GLLB-SC gives AlGa<sub>2</sub>N<sub>3</sub> [Cmc2<sub>1</sub>, #36] (-4.5% strain along the [001] axis, no transverse cell relaxation) a theoretical band gap E<sub>g</sub> of 4.5 eV. In the lab, AlGa2N3 (alloy, P63mc) shows a band gap of 4.09 eV (film, photoluminescence peak).
HSE06+D3(BJ) gives C40H24S2 [P-1] (at 1 GPa) a theoretical band gap E<sub>g</sub> of 1.1 eV. Measurements on C40H24S2 (P-1) find an optical gap of 1.81 eV (film, UV-vis absorption onset).
HSE predicts that Rh<sub>3</sub>Te<sub>2</sub> [R32, #155] has a theoretical band gap E<sub>g</sub> of 0.0 eV.
r²SCAN gives Ti<sub>4</sub>Rh<sub>4</sub>Sb<sub>3</sub>As [P-43m, #215] a theoretical band gap E<sub>g</sub> of 0.9 eV.
WC predicts that C12H30I4N2 [C2/m] (remark: doubtful: it relaxed to a cell whose proportions differ from the given one's by over 8%) has a theoretical band gap E<sub>g</sub> of 1.9 eV.
DD-r2SCANH predicts that NaTaF<sub>6</sub> [Fm-3m, #225] has a theoretical band gap E<sub>g</sub> of 13.1 eV.
GW (G0W0@r2SCAN) gives Ga<sub>3</sub>Al<sub>4</sub>P<sub>6</sub>As [R3m, #160] (under biaxial strain of +3.6% in the (0001) plane) a theoretical band gap E<sub>g</sub> of 2.0 eV.
optB88-vdW predicts that PdO2F5 [P1] (at 1 GPa) has a theoretical band gap E<sub>g</sub> of 0.0 eV.
optPBE-vdW predicts that Ca<sub>2</sub>CrSbO<sub>6</sub> [C2/m, #12] (moments aligned ↑↑↓) has a theoretical band gap E<sub>g</sub> of 0.9 eV.
HSE12s gives Ca<sub>2</sub>Au<sub>2</sub>GaSn<sub>3</sub> [Cm, #8] (under 0.5 GPa) a theoretical band gap E<sub>g</sub> of 0.0 eV.
HSE12s predicts that Na<sub>2</sub>PbSiSe<sub>4</sub> [I-42m, #121] (fixed Na<sub>2</sub>BaSiSe<sub>4</sub> cell) has a theoretical band gap E<sub>g</sub> of 2.3 eV.
HSE06+D3(BJ) gives Bi2Sb2S3Te3 [P2/m] a theoretical band gap E<sub>g</sub> of 0.4 eV.
evGW0@r2SCAN gives Sn4Se3SC4N4F4 [Pm] (+1.5% biaxial strain in the (001) plane) a theoretical band gap E<sub>g</sub> of 4.2 eV.
GGA-PBEsol gives K<sub>4</sub>PtP<sub>2</sub> [R-3m, #166] a theoretical band gap E<sub>g</sub> of 0.0 eV.
GGA-PBEsol gives RuRhCo<sub>2</sub>Al<sub>4</sub> [I4/mmm, #139] (under biaxial strain of +0.75% in the (001) plane) a theoretical band gap E<sub>g</sub> of 0.0 eV.
r²SCAN gives NbSn<sub>2</sub> [I4/mcm, #140] a theoretical band gap E<sub>g</sub> of 0.0 eV. Experiment gives NbSn2 (Fddd) a band gap of 0 eV (a metal, no gap).